How well do first-principles methods describe C10H9NO (P21)?

Volume
- experiment: 10.08 Å³/atom (293 K, diffraction)
- calculated, r2SCAN+rVV10: 9.17 Å³/atom